Calculations on AgAuAl₂O₄ in P6̄m2, no. 187 with DFT (r2SCAN) (remark: signs depend on the cell's orientation) yield a frequency-doubling coefficient d22 of 2.20 pm/V.

Calculations on MnAl₂WO₈ in Cmmm, no. 65 with r²SCAN+U and HSE06 yield a frequency of the most intense IR-active phonon of 574 cm^-1, a maximum IR mode intensity of 3707 km/mol, a summed IR intensity ΣI_IR of 16011 km/mol and a highest longitudinal-optic (LO) polar mode frequency of 892 cm^-1.

With HSE06 + SOC, we obtain for p-type conduction in CaY₂S₄ in Pnma, no. 62 a thermoelectric power at 900 K and a carrier density of 1e+18 cm⁻³ of 647 μV/K, a thermoelectric power at 900 K and a carrier density of 1e+19 cm⁻³ of 449 μV/K, a thermoelectric power at 900 K and a carrier density of 1e+20 cm⁻³ of 255 μV/K and a thermoelectric power at 900 K and a carrier density of 1e+21 cm⁻³ of 92 μV/K.

With DFT (r2SCAN), we obtain for NaSCN in Pnma, no. 62 an average on-site IFC (Na) of 37 N/m, an average on-site IFC (C) of 752 N/m, an average on-site IFC (N) of 581 N/m and an average on-site IFC (S) of 222 N/m.

Calculations on ZnInGaTe₄ in I4̄, no. 82 with r²SCAN+rVV10 yield an average on-site IFC (Zn) of 83 N/m, an average on-site IFC (In) of 118 N/m, an average on-site IFC (Ga) of 125 N/m and an average on-site IFC (Te) of 108 N/m.

With r²SCAN + SOC, we obtain for mobile electrons in InAlSe₂ in C2/c, no. 15 (remark: The undoped crystal's own electrons and holes change the coefficient by 10 μV/K or more up to 10¹⁸ per cm³ at 600 K and up to 10¹⁹ at 900 K, and the second set's often at heavier doping and lower temperature too. Those values hang on the gap, and on giving electrons and holes the same relaxation time. r2SCAN usually makes a gap too narrow. HSE06 gives these bands a gap of 0.56 eV) a thermoelectric power at 600 K and a carrier density of 1e+18 cm⁻³ of -280 μV/K, a thermoelectric power at 600 K and a carrier density of 1e+19 cm⁻³ of -238 μV/K and a thermoelectric power at 600 K and a carrier density of 1e+20 cm⁻³ of -94 μV/K.

With DFT (r2SCAN), we obtain for CeSiO4 in I41/amd a formation energy of -3.35 eV per atom. Experimentally, it has a formation enthalpy of -1972 kJ/mol (powder, 298 K, oxide melt solution calorimetry).

Calculations on MgNbF₆ in C2/m, no. 12 with r²SCAN and HSE06 yield an ε∞ of 2.05, an ε_ion of 3.48, a refractive index of 1.43, a birefringence magnitude of 0.010, a below-bandgap Fresnel reflectance of 0.032 and an electronic part of the polarisability (αel) of 7.18 Å³ per formula unit.

Calculations on LaRh₂Sn₂ in P4/nmm, no. 129 with PBEsol + SOC yield a temperature coefficient of resistivity at 300 K of 0.34 % per K, a 77 K resistivity of 10 μΩ·cm, a ρ_wire (8 nm, 300 K, best of three axes) of 47 μΩ·cm, a current-weighted electron mean free path at 300 K of 3.4 nm, a Drude momentum relaxation time at 300 K of 7.0 fs and an electronic thermal conductivity κe at 300 K estimated using the Wiedemann-Franz law of 15 W/m·K.

With HSE06 + SOC, we obtain for electrons in ZrNbO4F in P2221 a peak τ-scaled power factor σS²/τ at 300 K of 14 ×10¹⁰ W/(m K² s), a peak τ-scaled power factor σS²/τ at 600 K of 32 ×10¹⁰ W/(m K² s) and a peak τ-scaled power factor σS²/τ at 900 K of 45 ×10¹⁰ W/(m K² s).

Calculations on HfMoP in P-62m with DFT (r2SCAN) yield a phonon contribution to the Helmholtz free energy (T = 50 K) of 42 meV atom⁻¹, a phonon contribution to the Helmholtz free energy (T = 100 K) of 40 meV atom⁻¹, a phonon contribution to the Helmholtz free energy (T = 200 K) of 26 meV atom⁻¹, a phonon contribution to the Helmholtz free energy (T = 298 K) of 2 meV atom⁻¹, a phonon contribution to the Helmholtz free energy (T = 600 K) of -110 meV atom⁻¹ and a phonon contribution to the Helmholtz free energy (T = 1000 K) of -318 meV atom⁻¹.

With hybrid DFT (HSE06), we obtain for Ga 2p3/2 core electrons in 3R-GaSe a binding energy EB (E_VBM = 0) of 1114.21 eV.

Calculations on Sr₂InGaO₅ in Cmc2₁, no. 36 (T/K = 300) with DFT (r2SCAN) yield a wavenumber below which modes carry 50% of the heat in a polycrystal with 100 nm grains of 93 cm^-1 and a wavenumber below which modes carry 90% of the heat in a polycrystal with 100 nm grains of 210 cm^-1.

With DFT (r2SCAN), we obtain for CsY(SeO₃)₂ in Pa3̄, no. 205 an average phonon frequency of the Cs atoms of 61 cm^-1, an average phonon frequency of the Y atoms of 184 cm^-1, an average phonon frequency of the Se atoms of 257 cm^-1 and an average phonon frequency of the O atoms of 396 cm^-1.

With DFT (r2SCAN), we obtain for Ca₉In₃O₂ in C2/m, no. 12 a net magnetization of 0.03 Bohr magnetons per atom.

With PBEsol+U, we obtain for BaMn₂P₂ in I4/mmm, no. 139 a highest longitudinal-optic (LO) polar mode frequency of 313 cm^-1.